Pb4GeSn3 in Amm2, -2.4% biaxial strain parallel to (010); DFT-LDA; electronic DOS in a window of about ±0.2 eV centered on the Fermi energy 0.163 states/eV per atom; E_strain 9.012 meV/atom; mean in-plane stress σ∥ (positive = tensile) -1.672 GPa
CaF2-type NiSi2, -1.5% biaxial strain parallel to (110); DFT (PBEsol); electronic DOS in a window of about ±0.2 eV centered on the Fermi energy 0.298 states/eV per atom; average electron speed at the Fermi level 6.320 10⁵ m/s; ħω_p (directional average) 5.505 eV; ρ0λ averaged over transport directions 12.85 10⁻¹⁶ Ω m²; E_strain 4.742 meV/atom; mean in-plane stress σ∥ (positive = tensile) -3.962 GPa; vs experimental value: unstrained NiSi2 (Fm-3m): plasma energy 4.6 eV (Drude fit to optical constants)
CdHgZn4S2Te4 in C222; PET-MAD-S 1.6 (machine-learned potential); Hill-averaged shear modulus GH 21.42 GPa; isotropic Young's modulus in the Voigt–Reuss–Hill (VRH) scheme 56.38 GPa; largest normal-mode wavenumber at the simulation cell's Brillouin-zone center 256.5 cm⁻¹; alloy formation enthalpy from the I-4m2 parent compounds CdZn2STe2 and HgZn2STe2 0.105 meV/atom; Voigt-Reuss-Hill Poisson ratio ν_VRH 0.316; vL (polycrystal) 3.697 km s⁻¹
Ti2Ni2GeSi in R3m, on the lattice of Ti2Pt2GeSi; r2SCAN meta-GGA; mean nearest-neighbor separation 2.523 Å; average of the 8 shortest interatomic distances from the Ni site 2.558 Å
In4Al2PN5 in P3m1; PET-MAD-S 1.6 (machine-learned potential); average volume per atom 15.0 Å³/atom
GeSe in R-3m, applied [1-100]–[11-20] shear of +3.6%; vdW-DF3-opt2; lowest zone-centre optic mode frequency (negative when imaginary) 58.36 cm⁻¹
CuInSn in P42/mmc; HISS; average volume per atom 21.5 Å³/atom
LaHCl2 in R3m; rVV10; Hill-averaged shear modulus GH 17.88 GPa; isotropic Young's modulus in the Voigt–Reuss–Hill (VRH) scheme 44.70 GPa; elastic constant C11 95.41 GPa; elastic constant C12 25.54 GPa; elastic constant C13 12.37 GPa
MgCd2Zn3Se6 in P3m1, fixed MgCd2Zn3S6 cell; DFT (PBEsol) (remark: doubtful); ⟨ε∞⟩ 6.973; long-wavelength index of refraction (isotropic average) 2.641
GaN in P42/mnm, at p = 12 GPa; r2SCAN meta-GGA; volume change -5.708 %
Co2PdNi2 in C2/m; r2SCAN meta-GGA; electronic DOS in a window of about ±0.2 eV centered on the Fermi energy 0.922 states/eV per atom; spin polarization near the Fermi level -71.26 %; Hill-averaged shear modulus GH 81.60 GPa; isotropic Young's modulus in the Voigt–Reuss–Hill (VRH) scheme 215.3 GPa; highest spin moment of any atom 2.081 Bohr magnetons; Voigt-Reuss-Hill Poisson ratio ν_VRH 0.320
KCu3O2 in P2; MACE-MPA-0 (machine-learned potential) (remark: without LO-TO splitting); highest Γ-point phonon frequency 626 cm⁻¹
Ba2La2O2S3 in C2/m; r2SCAN meta-GGA (remark: doubtful); hole eff. mass (directional harmonic avg.) 2.271 m_e
InB4PAs4 in I-4; optB86b-vdW; theoretical energy gap 1.20 eV
MgZrIrNi in F-43m; PET-OMat-S (machine-learned potential); average volume per atom 16.0 Å³/atom
NiB2 in Pmmn; HISS; electronic DOS in a window of about ±0.2 eV centered on the Fermi energy 0.188 states/eV per atom